First-principles data

cesium hexafluoroaurate (CsAuF6) in R-3, ε_biax = -2% in the (10-10) plane by vdW-DF-C09 → volume 15.3 Å³/atom
MgBeAsH in P3m1 by SOGGA → volume 12.6 Å³/atom
TaNbSi2As2 in P4mm by PET-OMat-S (machine-learned potential) → volume 16.4 Å³/atom
Be5Ti in P6/mmm by DFT (LDA) → volume 9.0 Å³/atom
Ca4N2ClI in R-3m by DFT-PBEsol → volume 20.2 Å³/atom
CaWF6 in Fm-3m by DFT (LDA) → volume 17.5 Å³/atom
magnesium oxide (MgO) by DFT-PBEsol → volume 9.3 Å³/atom [experimental value: volume = 9.34 Å³/atom (296 K, diffraction)]
MgAgSn2 in P4/mmm by PET-OMAD-S (machine-learned potential) → volume 21.8 Å³/atom
famatinite (Cu3SbS4), ε_biax = +2.4% in the (100) plane by optB88-vdW → volume 20.9 Å³/atom [experimental value: unstrained Cu3SbS4 (I-42m): volume = 19.49 Å³/atom (diffraction)]
ordered Sn0.5Ge0.5 in Pmma, at p = 4 GPa by DFT-PBEsol → volume 26.7 Å³/atom
Sc2NbGaC in P4/mmm by BEEF-vdW → volume 17.0 Å³/atom
ZrNb3C3 in R3m, at p = 1.5 GPa by DFT (r2SCAN) → volume 12.9 Å³/atom
RbLiZnS2 in C2/c by PBEsol+D3(BJ) → volume 20.8 Å³/atom
ordered Si2.5Ge1.5C in R3m, at p = 2 GPa by GFN1-xTB (tight binding) → volume 17.6 Å³/atom
Y2SnSe4 in C2/m by DFT (r2SCAN) → volume 29.7 Å³/atom
ZnSc2SnN4 in I-4 by PET-MAD-S 1.6 (machine-learned potential) → volume 14.0 Å³/atom
Sr2ZnCdC4N8 in Amm2 by DFT-PBEsol → volume 15.0 Å³/atom
InScAl2Sb4 in I-4 by DFT (r2SCAN) → volume 32.5 Å³/atom
Pb3SnSe4 in C2/m by BEEF-vdW → volume 30.4 Å³/atom
TaWGeSi3 in P4mm by SevenNet-0 (machine-learned potential) → volume 14.7 Å³/atom
Mg2CdZn3O6 in P3m1 by MACE-MPA-0 (machine-learned potential) → volume 10.5 Å³/atom
Ti3W5 in C2 by DFT-PBEsol → volume 15.6 Å³/atom
In2Al2PBi3 in P-4m2 by DFT (LDA) → volume 30.6 Å³/atom
Zr3C2S in P63/mmc by DFT (r2SCAN) → volume 14.7 Å³/atom